Simulation summary

GGA-PBEsol predicts that PbPt7 [Fm-3m] (on the lattice of Pt7Ge) has a N(E) within ~0.2 eV of EF of 1.051 states/eV per atom, a Voigt–Reuss–Hill shear modulus of 70.57 GPa, a Hill Young's modulus EH of 197.3 GPa, an elastic stiffness c11 of 391.0 GPa, an elastic stiffness c12 of 288.3 GPa and an elastic stiffness c44 of 87.34 GPa.
v2-sregTM gives Cr6IrRh [Pm-3] (-1% biaxial strain in the (001) plane) a N(E) within ~0.2 eV of EF of 1.501 states/eV per atom.
Experiment gives AlFe3 (Fm-3m) an ordered moment of 2.14 μB (D03, for Fe, the other Fe site, not Fe1). r²SCAN predicts that AlFe3 [Fm-3m] has a N(E) within ~0.2 eV of EF of 0.945 states/eV per atom, a mean Fermi velocity ⟨vF⟩ of 3.041 10⁵ m/s, a spin polarization near the Fermi level of -64.78 % and a max. atomic spin moment ms of 2.666 μ_B.
vdW-DF3-opt2 gives Zr4GeC2Se [P-6m2] a N(E) within ~0.2 eV of EF of 0.360 states/eV per atom.
r²SCAN gives Ge3Sn4 [P-3m1] (remark: doubtful: the average over energy may be far from the value at the Fermi level itself, and can even change the other way) a N(E) within ~0.2 eV of EF of 0.466 states/eV per atom.
GGA-PBEsol gives ordered Hf0.2Ti0.8N [I4/mmm] (+2.25% uniaxial strain along [110], other dimensions held) a N(E) within ~0.2 eV of EF of 0.421 states/eV per atom, an elastic strain energy of 8.902 meV atom⁻¹ and a uniaxial stress (tension positive) of 12.17 GPa.
rev-vdW-DF2 gives Hf2MoSe3Te3 [P3m1] a N(E) within ~0.2 eV of EF of 0.355 states/eV per atom.
PBEsol+SOC predicts that GaAu4Ca2Ge3 [P-4m2] (at 8 GPa) (remark: doubtful: the average over energy may be far from the value at the Fermi level itself, and can even change the other way) has a N(E) within ~0.2 eV of EF of 0.365 states/eV per atom.
HISS gives Al2Ba3Ge2 [Immm] a N(E) within ~0.2 eV of EF of 0.276 states/eV per atom, a Voigt–Reuss–Hill shear modulus of 25.16 GPa, a Hill Young's modulus EH of 61.66 GPa, a ν_VRH of 0.225, a longitudinal wave velocity of the polycrystalline aggregate of 3.952 km s⁻¹ and a transverse acoustic velocity vT in polycrystalline form of 2.353 km s⁻¹.
vdW-DF3-opt1 gives TaCu2Al5 [I4/mmm] (at 6 GPa) a N(E) within ~0.2 eV of EF of 0.367 states/eV per atom.
MS2 predicts that SnGaPt6 [Fm-3m] (at 12 GPa) has a N(E) within ~0.2 eV of EF of 0.457 states/eV per atom.
LDA gives GaHgMn4C2 [P-6m2] a N(E) within ~0.2 eV of EF of 0.559 states/eV per atom, a spin polarization near the Fermi level of -17.82 % and a max. atomic spin moment ms of 2.149 μ_B.
LDA predicts that Pt2ReSSe5 [P3m1] has a N(E) within ~0.2 eV of EF of 0.467 states/eV per atom, a spin polarization near the Fermi level of 43.74 % and a max. atomic spin moment ms of 0.912 μ_B.
HSE predicts that CuAgPtNiAl4 [Pmmm] has a N(E) within ~0.2 eV of EF of 0.175 states/eV per atom.
PBEsol+SOC gives Co5PdGe3 [Amm2] a N(E) within ~0.2 eV of EF of 0.951 states/eV per atom, a max. atomic spin moment ms of 1.087 μ_B and a maximum absolute local orbital moment of 0.056 μ_B.
GGA-PBEsol predicts that AlIn2MnO6 [R3] has a N(E) within ~0.2 eV of EF of 0.377 states/eV per atom, a spin polarization near the Fermi level of 99.99 % and a max. atomic spin moment ms of 3.245 μ_B.
vdW-DF-cx predicts that Pd5Cu3 [I4mm] has a N(E) within ~0.2 eV of EF of 1.007 states/eV per atom.
BEEF-vdW gives AlFeCo [I4mm] a N(E) within ~0.2 eV of EF of 0.660 states/eV per atom, a mean Fermi velocity ⟨vF⟩ of 3.481 10⁵ m/s, a spin polarization near the Fermi level of -35.13 %, a max. atomic spin moment ms of 2.300 μ_B, a spin-orbit-induced magnetic anisotropy energy (positive for an easy axis) of 0.071 meV atom⁻¹ and a uniaxial magnetocrystalline anisotropy constant Ku (positive for easy axis) of 0.953 MJ/m³.
In the lab, PtCo (P4/mmm) shows an ordered moment of 1.7 μB (for Co, on a powder). OFR2 predicts that L10 PtCo (-1.5% biaxial strain in the (001) plane) has a N(E) within ~0.2 eV of EF of 0.855 states/eV per atom, a mean Fermi velocity ⟨vF⟩ of 4.365 10⁵ m/s, a spin polarization near the Fermi level of -57.36 %, a max. atomic spin moment ms of 1.891 μ_B and a mean in-plane stress σ∥ (positive = tensile) of -7.016 GPa.
HISS gives SnTi7 [I4/mmm] (on the lattice of V7Sn) a N(E) within ~0.2 eV of EF of 0.601 states/eV per atom.
r²SCAN predicts that NaAc2OsSe6 [Fm-3m] has a N(E) within ~0.2 eV of EF of 0.921 states/eV per atom.
HSE predicts that Cr2Ir [Fd-3m] has a N(E) within ~0.2 eV of EF of 0.472 states/eV per atom.
LDA (VWN) gives Pd5VSi [P4/mmm] (on the lattice of TiPd5Si) a N(E) within ~0.2 eV of EF of 0.801 states/eV per atom, a spin polarization near the Fermi level of 86.24 % and a max. atomic spin moment ms of 1.371 μ_B.
HSE gives Ag3Mn [I4/mmm] (on the lattice of MnPd3) a N(E) within ~0.2 eV of EF of 0.255 states/eV per atom, a spin polarization near the Fermi level of -20.61 % and a max. atomic spin moment ms of 4.450 μ_B.
PBEsol+SOC predicts that ZnPt4Fe [P4/mmm] has a N(E) within ~0.2 eV of EF of 0.646 states/eV per atom, a max. atomic spin moment ms of 2.880 μ_B and a maximum absolute local orbital moment of 0.051 μ_B.
revTPSS gives Al2Ag2Y [I4/mmm] a N(E) within ~0.2 eV of EF of 0.517 states/eV per atom.
SCAN gives Sn2Ir2La [I4/mmm] (on the lattice of LaIr2Ga2) a N(E) within ~0.2 eV of EF of 0.481 states/eV per atom.
WC gives CaCrRh2 [P4/mmm] (at 6 GPa) a N(E) within ~0.2 eV of EF of 0.764 states/eV per atom, a mean Fermi velocity ⟨vF⟩ of 3.282 10⁵ m/s, a spin polarization near the Fermi level of 31.88 % and a max. atomic spin moment ms of 1.720 μ_B.
WC predicts that YCa2S3 [P-3m1] has a N(E) within ~0.2 eV of EF of 0.226 states/eV per atom.
LDA gives Nb2WSiGe5 [C2] a N(E) within ~0.2 eV of EF of 0.345 states/eV per atom.
GGA-PBEsol gives Nb2VNi [Ama2] (-0.8% uniaxial strain along [010]) a N(E) within ~0.2 eV of EF of 1.338 states/eV per atom, an elastic strain energy of 0.576 meV atom⁻¹ and a uniaxial stress (tension positive) of -1.657 GPa.
vdW-DF-C09 gives NiSi2P3 [Imm2] (+3% uniaxial strain along [001]) a N(E) within ~0.2 eV of EF of 0.214 states/eV per atom.